formula	space group	system	functional	remark	result	expt.
InGa$_3$Sb$_4$	Pmm2	-	PET-OMat-S (machine-learned potential)	-	shear modulus (VRH average) 24.19 GPa; VRH-averaged elastic modulus E 60.69 GPa; polycrystalline Poisson's ratio ν (Hill average) 0.254; hardness (Vickers, empirical estimate) 3.653 GPa; polycrystalline longitudinal sound velocity 3.711 km/s; polycrystalline shear wave velocity 2.130 km/s	-
CoPtNiAl$_3$	P4mm	-	HSE06	-	calculated E$_g$ 0.0 eV	-
AgAl$_7$	P4/mmm	-	PET-OMAD-S (machine-learned potential)	-	atomic volume 16 Å3/atom	-
MoRu$_4$Co	R3	-	vdW-DF2	doubtful: it includes the strain energy of another functional's geometry	formation energy from the elements 0.1 eV atom⁻¹	-
SrCuGe	I4$_1$md	-	r2SCAN	-	density of states N(E) averaged over approximately E$_F$ ± 0.2 eV 0.448 states/eV per atom	-
HfZr$_2$Zn$_3$	P4/mmm	-	HISS	-	min. optical phonon freq. at Γ (imag. as negative) 90.40 1/cm	-
Fr4Au4Se3S	Imm2	at 4.5 GPa	r2SCAN	-	calculated E$_g$ 1.9 eV	-
In$_2$PSb	R3m	-	MACE-MPA-0+D3(BJ) (machine-learned potential)	-	incompressibility 53 GPa	-
BaAg$_3$Pb	I4mm	-	HISS	-	calculated E$_g$ 0.0 eV	-
fluorite-type platinum dialuminide	-	sheared by +2.25% between the [001] and [110] axes	HSE06	-	calculated E$_g$ 0.0 eV	unstrained PtAl2 (Fm-3m): band gap 0 eV (a metal, no gap)
NbS$_2$H	R3m	-	HSE06+D3(BJ)	-	formation energy from the elements -1.1 eV atom⁻¹	-
CdMg$_3$Se$_2$STe	Cm	-	vdW-DF3-opt1	-	atomic volume 27 Å3/atom	-
AlTe (aluminum monotelluride)	C2/m	-	SevenNet-l3i5 (machine-learned potential)	-	atomic volume 25 Å3/atom	-
Zn$_2$Si	R$\bar{3}$m	-	r2SCAN	-	c-axis resistivity–mean free path product 17.66 10⁻¹⁶ Ω m²	-
VCuAu$_2$	I$\bar{4}$m2	-	PBEsol	not the ground state; without LO-TO splitting	highest optical phonon frequency at Γ 205 1/cm	-
In$_2$GaAl$_3$As$_6$	P3m1	-	MS2	-	calculated E$_g$ 0.7 eV	-
Sr5CaGa4As8	C2	-	PBEsol	doubtful	⟨ε$_∞$⟩ 11.35; mean long-wavelength refractive index 3.369	-
Mg$_4$SSe$_3$	Pm$\bar{3}$m	under uniaxial strain of -0.8% in the [110] direction	r2SCAN	-	atomic volume 20 Å3/atom	-
Cs$_3$AuSeS	R3c	-	PBEsol	-	θ$_D$ from the mean sound velocity 102.9 K	-
CdSnGe2O6	R3	-	r²SCAN+rVV10	-	hole effective mass m$_h$* harmonically averaged over directions 1.163 m0	-
AlB2-type hafnium diboride	-	-	r2SCAN	-	phonon-induced electrical resistivity parallel to the basal plane at 300 K 4.691 μΩ-cm; total EPC strength λ 0.134; mean free path of electrons at 300 K 45.76 nm	resistivity 11 μΩ cm
Ta$_3$Ni	Pm$\bar{3}$n	-	HSE06	-	density of states N(E) averaged over approximately E$_F$ ± 0.2 eV 0.677 states/eV per atom	-
FePt$_2$Ni	P4/mmm	under uniaxial strain of -0.75% in the [001] direction	HSEsol	-	total magnetic moment per atom 1.4 μB per atom	-
Ba$_2$Sb	Fm$\bar{3}$m	-	r2SCAN	-	C$_{44}$ 7.35 GPa; polycrystalline Poisson's ratio ν (Hill average) 0.327; polycrystalline longitudinal sound velocity 2.910 km/s; polycrystalline shear wave velocity 1.476 km/s; θ$_D$ from the mean sound velocity 136.7 K	-
Hg5Se2Te3	R3m	-	MACE-MPA-0+D3(BJ) (machine-learned potential)	-	atomic volume 33 Å3/atom	-
MgSc2Se4	R-3m	-	HSE06+D3(BJ)	-	calculated E$_g$ 2.3 eV	MgSc2Se4 (Fd-3m): optical gap 2.3 eV (a weak edge, below a stronger one near 2.8 eV, at 295 K, from a Tauc plot of absorption, on a powder)
RuPt$_2$Al$_3$	P4/mmm	-	r2SCAN	-	atomic volume 14 Å3/atom	-
Na$_2$ZrSe$_3$	C2/m	-	PBEsol	-	formation energy from the elements -1.3 eV atom⁻¹	-
Cs$_4$BeP$_2$	R$\bar{3}$m	-	PBEsol	-	atomic volume 39 Å3/atom	-
bismuthinite (Bi2S3)	Pnma	+0.75% biaxial strain in the (100) plane	MACE-MPA-0+D3(BJ) (machine-learned potential)	-	min. optical phonon freq. at Γ (imag. as negative) 14.61 1/cm	-
Cd4BeTe5	Imm2	-	PBEsol	-	atomic volume 31 Å3/atom	-
V$_4$MoAl	P4/mmm	-	HSE06	-	min. optical phonon freq. at Γ (imag. as negative) 87.96 1/cm	-